First-principles data

TmMn2Si2C (P4/mmm, no. 123); DFT (r2SCAN) (remark: 4f moments left out); magnetic moment: 0.0 Bohr magnetons per atom
Sr3SnSe4 (Pm-3m, no. 221); r2SCAN+rVV10; density: 4.90 g/cm^3; ΔE vs. competing phases: 16 meV per atom; E_coh per atom: 4.41 eV per atom
Sr2RhO5 (Pna21); DFT (r2SCAN); energy lowering from the most stable collinear to a spiral spin structure: 1.6 meV per magnetic atom; spin-spiral rotation angle per unit length: 205 ° per nm; spin-spiral period: 18 angstrom; departure from collinearity between the closest mutually rotated neighbouring moments in the spiral: 78 degrees
La2HfO5 (Cmc21, no. 36); hybrid DFT (HSE06); theoretical bandgap: 4.9 eV
AgBi2SbO6 (P21/m); r2SCAN+rVV10; theoretical minimum direct band gap: 1.63 eV
GaRuO4 (Pnc2); DFT (r2SCAN); ΔHf: -1.5 eV per atom
Pd5CuTe (P4/mmm, no. 123); DFT (r2SCAN); magnetic moment: 0.0 Bohr magnetons per atom
Mn2Cu (Fmmm, no. 69); DFT (r2SCAN); incompressibility: 97 GPa
Co2NbSi (Cmcm); DFT (r2SCAN); volume per atom: 13 Å^3/atom
Nb3N2 (R-3c, no. 167); r2SCAN+DMFT at 600 K; magnetic-ion character at the poorer band edge in DMFT, set to 0 if gapless or if a wide band determines the gap: 0.00 %
CuPtSe2 (P2/m, no. 10); r2SCAN+rVV10; density: 9.32 g/cm^3; ΔE vs. competing phases: 46 meV per atom; E_coh per atom: 4.21 eV per atom; density of states at the Fermi level: 0.19 per eV per atom
NbMn6Os3 (R32, no. 155); DFT (r2SCAN); theoretical bandgap: 0.0 eV
AuGeSe3 (P-1); r2SCAN+rVV10; ΔHf: -0.2 eV per atom
Nb3Co5B2 (P4/mbm); DFT (r2SCAN); volume per atom: 12 Å^3/atom
Li3IrH6 (P-31m); DFT (r2SCAN); theoretical bandgap: 4.0 eV
ZrSn2O6 (P21/c, no. 14); r2SCAN+rVV10; density: 6.45 g/cm^3; ΔE vs. competing phases: 24 meV per atom; E_coh per atom: 5.88 eV per atom
SnMoSe5 (P3m1); r2SCAN+rVV10; volume per atom: 24 Å^3/atom
CoV3W2Te12 (P3m1, no. 156); DFT (r2SCAN); theoretical bandgap: 0.0 eV
Ca2C3 (C2/m, no. 12); r2SCAN+rVV10; density: 2.67 g/cm^3; ΔE vs. competing phases: -163 meV per atom; E_coh per atom: 5.81 eV per atom
NbRuS4 (Pc, no. 7); r2SCAN+rVV10; volume per atom: 17 Å^3/atom
Sr2YCrO5 (P4/nmm, no. 129); r2SCAN+U; maximum local magnetic moment: 2.29 μ_B; μ_0M_s: 0.00 T; energetic preference for ferromagnetism over the lowest-lying alternative ordering: -1.7 meV per magnetic atom
CrHfF6 (I4/mmm, no. 139); DFT (r2SCAN); density: 4.15 g/cm^3; ΔE vs. competing phases: 53 meV per atom; E_coh per atom: 5.42 eV per atom
BiRuO4 (Pna21, no. 33); r2SCAN+rVV10; volume per atom: 12 Å^3/atom
monoclinic Cr3Te4(1 0 1); DFT (r2SCAN); workfunction: 4.8 eV [experiment: Cr3Te4 (C2/m): work function 5.49 eV (film, 7 nm, synchrotron photoemission)]